DFT results

- AgCuAl4 in Cmmm: PET-OMat-S (machine-learned potential) formation enthalpy 0.08 eV per atom
- CdZnW2O8 in P2, uniaxial strain ∥ [100]: -1.2%: PET-MAD-S 1.6 (machine-learned potential) energy relative to the unstrained structure 0.701 meV/atom, uniaxial stress (tension positive) -1.560 GPa
- Cs2NaAuCl6 in I4/mmm, ε_biax = -1.2% in the (110) plane: GGA-PBE calculated energy gap 0.91 eV
- Se in P3_121: GGA-PBE (remark: doubtful: it relaxed to a cell whose proportions differ from the given one's by over 8%) elastic stiffness c33 72.54 GPa, elastic stiffness c44 14.57 GPa, ν (Hill average) 0.197, longitudinal wave velocity of the polycrystalline aggregate 2.147 km s⁻¹, isotropic aggregate V_S 1.319 km s⁻¹, elastic Debye temperature θ_D 141.0 K [lab value: C33 = 76.1 GPa (trigonal, single crystal, 298 K), C44 = 18.3 GPa (single crystal), Poisson's ratio = 0.27 (from measured elastic constants, ultrasonic), longitudinal speed of sound = 3350 m/s (293 K), Debye temperature = 151 K (trigonal, measured at about half the Debye temperature); Se (amorphous): transverse speed of sound = 0.96 km/s (290 K)]
- BiSbS3 in R3m, pressurized to 8 GPa: GGA-PBEsol calculated energy gap 0.00 eV
- BaAl2B2O7 in R32: r²SCAN electron effective mass m* 0.54 m_e
- BaPdNiAs2 in I-4m2, ε_biax = -1% in the (110) plane: vdW-DF V/N 22.8 Å^3/atom
- LiBGeO4 in I-4, ε_biax = -1.2% in the (001) plane: r2SCAN+D3(BJ) (remark: doubtful) reciprocal of the direction-averaged inverse hole effective mass 3.635 m_e
- Mn4P in Pm-3m: GGA-PBE (remark: not the ground state) bulk modulus 76 GPa
- Al6PAs5 in P3m1: SevenNet-l3i5 (machine-learned potential) lowest optical phonon frequency at Γ (imaginary shown as negative) 43.45 1/cm
- TaNbO4 in P-42_1m, +1.5% [001]/[100] shear strain: GGA-PBE calculated energy gap 0.00 eV
- GeSb2Se2Te2 in I-4m2, at 4 GPa: DFT-LDA calculated energy gap 0.00 eV